Within DFT-HSE06, AlCoIrZr (space group F4̄3m, no. 216) (remark: without LO-TO splitting) is found to have a highest zone-center phonon frequency of 280 cm⁻¹.

HgCrF6 (space group R-3) was studied in DFT-PBEsol, where its calculated band gap equals 0.00 eV.

Within HLE17, Cs₂Pd₂PtSe₄ (space group Fmmm, no. 69) (+1.5% biaxial (010) strain at constant perpendicular cell length) is found to have a calculated band gap of 1.24 eV.

Within DFT-r2SCAN, Be₅CdHgS₇ (space group R3m, no. 160) is found to have a lowest optical phonon at the zone centre (negative if imaginary) of 25.85 cm⁻¹, a mean electronic relative permittivity of 5.556 and a long-wavelength refractive index (mean over directions) of 2.357.

HfSe₆SnZr (space group P312, no. 149) ((0001)-plane biaxial strain: -1%) was studied in revTPSS (remark: doubtful: the gap is so narrow that the bands may be crossed or inverted), where its calculated band gap equals 0.04 eV.

Ag₄Ba₃Se₆Sr (space group Cm, no. 8) was studied in DFT-HSE06, where its volume equals 28.0 Å³ per atom.

Within DFT-r2SCAN, GeO₈Si₂Ti (space group Immm, no. 71) ((001)-plane biaxial strain: +0.8%) is found to have a static dielectric constant of 20.9.

CsF₃Li₂ (space group I4/mmm, no. 139) was studied in AFQMC, where its cohesive energy equals 4.173 eV/atom.

HfTa2Nb2 (space group P-1) was studied in DFT-HSE06, where its calculated band gap equals 0.00 eV.

Within DFT-PBEsol, LaTeO3F (space group P-1) (+1% uniaxial strain along [100], other dimensions held) is found to have a static dielectric constant of 9.4.

MgZn2SSe2 (space group I-4m2) (+3% biaxial strain in the (100) plane) was studied in PET-OMAD-S (machine-learned potential), where its mean lattice thermal conductivity at 300 K equals 10.68 W/(m K), its lattice thermal conductivity across the c axis at 300 K equals 12.12 W/(m K) and its mean lattice thermal conductivity at 300 K with a single isotope of each element equals 11.08 W/(m K).

As measured, unstrained NiB (Cmcm) has a volume of 8.02 Å³/atom (diffraction). Within MACE-MPA-0 (machine-learned potential), CrB-type nickel monoboride (uniaxial strain ∥ [010]: -1.5%) is found to have a volume of 7.9 Å³ per atom.

Within DFT-r2SCAN, AuInTe₂ (space group I4̄2d, no. 122) is found to have a density of 7.054 g/cm³, a mean distance to the nearest neighbour of 2.766 Å, a lattice constant a of 6.441 Å, a lattice constant c of 12.87 Å and a mean distance from the Au site to its 4 nearest neighbours of 2.742 Å.

Sc₃Si₅ (space group P6̄2m, no. 189) was studied in DFT (LDA), where its density of states within about 0.2 eV of the Fermi level equals 0.385 states/eV per atom.

Within DFT-r2SCAN, As₂Cl₉Cs₃ (space group P3̄m1, no. 164) is found to have a lowest optical phonon at the zone centre (negative if imaginary) of 43.15 cm⁻¹, a mean lattice thermal conductivity at 300 K of 0.405 W/(m K), a lattice thermal conductivity across the c axis at 300 K of 0.417 W/(m K), a lattice thermal conductivity along the c axis at 300 K of 0.382 W/(m K) and a mean lattice thermal conductivity at 300 K with a single isotope of each element of 0.405 W/(m K).

Within WC, MoPt3Al2 (space group P4/mmm) (remark: doubtful: it includes the strain energy of another functional's geometry) is found to have a formation energy of -0.71 eV per atom.

Cd₂MgSe₃ (space group Cmc2₁, no. 36) ((001)-plane biaxial strain: -2%) was studied in DFT-PBEsol (remark: without LO-TO splitting), where its highest zone-center phonon frequency equals 288 cm⁻¹.

Within DFT-HSE06, Ag3PO4 (space group P-3m1) (-0.5% uniaxial strain along [11-20]) is found to have a calculated smallest direct gap of 2.428 eV, an energy relative to the unstrained cell of 0.086 meV/atom and a uniaxial stress, positive in tension of -0.384 GPa.

Within DFT-PBEsol, orthorhombic cadmium stannate (uniaxial strain ∥ [001]: +0.75%) is found to have an energy relative to the unstrained cell of 0.434 meV/atom and a uniaxial stress, positive in tension of 1.463 GPa.

CoFe₂Ni (space group F222, no. 22) was studied in DFT-r2SCAN, where its volume equals 11.3 Å³ per atom.

Cr₂MnMo₃V₆ (space group Cmmm, no. 65) (uniaxial strain ∥ [010]: +2.4%) was studied in DFT (LDA), where its density of states within about 0.4 eV of the Fermi level equals 0.789 states/eV per atom.

AgCuGaSc (space group F4̄3m, no. 216) was studied in BEEF-vdW, where its formation energy equals -0.28 eV per atom.

Experiment gives unstrained SiC (3C, F-43m) a smallest direct gap of 5.8 eV (X5v-X1c critical point transition, assigned with band calculation, reflectivity). 2H-silicon carbide (space group P6₃mc, no. 186) (uniaxial strain ∥ [11̄00]: +1.2%) was studied in DFT-HSE06, where its calculated smallest direct gap equals 5.012 eV.

DySBr (space group Pmmn) was studied in DFT (LDA), where its density of states within about 0.2 eV of the Fermi level equals 5.294 states/eV per atom, its spin polarisation near the Fermi level equals -100 % and its largest spin moment on one atom equals 4.803 μB.